Computed values

Compound & Symmetry & Functional & V/N [Å3/atom] & experiment \\
\hline
FeLiNd$_2$O$_6$ & R$\bar{3}$ & r²SCAN+U & 11 & - \\
Ag$_2$Sn$_4$Sr$_3$ & C2/m & r²SCAN & 30 & - \\
C6H14N8O10S & C2/c & r²SCAN+rVV10 & 9 & volume = 9.13 Å³/atom (150 K, diffraction) \\
Hf$_5$MgPd$_6$ & Immm & r²SCAN & 18 & - \\
AlO$_2$Pt & P6$_3$/mmc & r²SCAN & 10 & - \\
ClO$_6$PaTe & Imma & r²SCAN & 18 & - \\
Ca$_4$Co$_2$N$_4$Sr & P4/ncc & r²SCAN & 18 & - \\
Au$_8$LaNi$_4$ & I4/mmm & r²SCAN & 17 & - \\
As$_2$CaMnRh & I$\bar{4}$m2 & r²SCAN & 19 & - \\
Al$_4$Ca$_2$Ge$_2$Pt & I4/mmm & r²SCAN & 20 & - \\
AlFe$_3$Ni$_{12}$ & P4/mmm & r²SCAN & 11 & - \\
C18H16BNO4 & Cc & r²SCAN+rVV10 & 9 & - \\
K$_2$Mo$_3$Ni$_2$O$_{12}$ & P2$_1$/c & r²SCAN+U & 15 & - \\
La$_3$Sb$_2$Y & Ibam & r²SCAN+rVV10 & 32 & - \\
NiAu5Zn6 & Immm & r²SCAN & 15 & - \\
Na$_2$S·5H$_2$O & Cmcm & r²SCAN+rVV10 & 9 & volume = 9.79 Å³/atom (diffraction) \\